First-principles data

## zinc-blende AlP (F-43m)
PBE results
shear modulus (Hill average): 46.85 GPa
Young's modulus (Hill average): 118.2 GPa
elastic constant C11: 125.5 GPa
elastic constant C12: 61.31 GPa
elastic constant C44: 60.37 GPa
Poisson's ratio (Hill average): 0.262

## ordered Hf0.5Zr0.5N (P-6m2), neutral Hf monovacancy (V_Hf), simulation box of 36 atoms
PBE results
density of states within about 0.4 eV of the Fermi level: 0.259 states/eV per atom

## SrCaNi4As4 (010) surface (C2/m), thickness t = 8.2 Å
PBEsol results
density of states within about 0.2 eV of the Fermi level: 0.574 states/eV per atom

## B33 ZrNi (Cmcm), (010) surface, 4.9 Å film
PBEsol results
density of states within about 0.2 eV of the Fermi level: 1.021 states/eV per atom

## YLuAl2O6 (R32)
PBEsol results
remark: doubtful
energy of formation: -3.45 eV/atom

## KSrCO3F (P-6m2)
PBEsol results
energy of formation: -2.48 eV/atom

## Cr2F5 (C2/c), neutral Cu interstitial, 28-atom cell, Cr-rich
r2SCAN+rVV10 results
remark: doubtful: it includes the strain energy of another functional's geometry
defect formation energy: 3.02 eV

## NaAlSSe (11-20) surface (R3m), thickness t = 12.6 Å
PBE results
ionization energy: 4.86 eV

## Zr3Ge3N8 (R3), C-for-N substitution (C_N) (next to 3 Ge), 1 of 16 replaced
PBE results
lattice constant a: 10.23 Å
lattice constant c: 6.466 Å
mean distance from the doped site to its 3 nearest neighbours: 2.046 Å
change in volume per atom: 1.663 %

## TiMoC (I-4m2)
PBEsol results
density of states within about 0.2 eV of the Fermi level: 0.590 states/eV per atom

## MoSi3C4 (P3m1), N substituting for C (site 4 of 4), 1 in 16
PBEsol results
substitution energy: -1.54 eV

## hexagonal LiO (P63/mmc), P-for-O substitution (P_O), 1 of 16 replaced
r²SCAN results
net spin moment of the cell: 1 μB
largest spin moment on one atom: 0.320 μB

## Cd3HgCl5Br3 (Cm), sheet, 2 layers
PBE+D3(BJ) results
theoretical band gap: 2.55 eV

## Hf2Ti3CN4 (R-3m), neutral N monovacancy (V_N) (next to 6 Ti), 40-atom supercell, elemental reference states
PBEsol results
defect formation energy: 2.77 eV

## C14 YOs2 (P63/mmc)
r²SCAN results
energy of formation: -0.37 eV/atom
experiment: formation enthalpy -74.4 kJ/mol (powder, direct synthesis calorimetry at 1473 K)

## Li6SbAs (R-3m), neutral Li vacancy (next to 1 As, 4 Li and 3 Sb), 32-atom cell
AM05 results
remark: doubtful
net spin moment of the cell: 0.000 μB
largest spin moment on one atom: 0.000 μB